Calculated properties

With DFT-PBEsol, we obtain for tantalum disilicide in I4/mmm a shear modulus of 148 GPa and a Young's modulus of 353 GPa. Experimentally, TaSi2 (P6422) has a shear modulus of 151 GPa (295 K, resonant ultrasound spectroscopy) and a Young's modulus of 359 GPa (295 K, resonant ultrasound spectroscopy).
With r2SCAN+rVV10, we obtain for Zn2PI in Pna2_1 (temperature: 300) a lattice thermal conductivity along c at 300 K by the Boltzmann equation in r2SCAN of 1.13 W/(m K).
With DFT-r2SCAN, we obtain for nacaphite (Na2CaPO4F) a volume of 12.7 Å³/atom.
Calculations on Ti8O5N3F8 in P4/mmm with DFT-r2SCAN yield a contrast of the reflectance between polarisations at 555 nm of 7 points.
With r2SCAN+rVV10, we obtain for Hf4NaS7 in R3m a spin polarisation of the current, negative for the minority spin of 0.00 %, a root-mean-square Fermi velocity of 6.29 10⁵ m/s, a lowest plasma frequency of any direction of 0.38 eV, a resistivity times mean free path of 28.8 10⁻¹⁶ Ω m², a resistivity times mean free path, along the best axis of 19.3 10⁻¹⁶ Ω m² and a plasma frequency along a of 4.12 eV.
Calculations on Al3V12C8 in P6_3/mcm with DFT-r2SCAN yield a bulk modulus of 212 GPa.
Calculations on aluminum chloride in R-3c with DFT-HSE06 yield a calculated least direct gap of 4.69 eV.
Calculations on hexagonal antiperovskite BiBa3N (temperature: 900, bands: hse06, carriers: holes, doping: 19) with phonons at Γ and the response to a field (r2SCAN) yield a static permittivity, as AMSET was given it of 34.5 and a polar phonon's effective energy of 20 meV.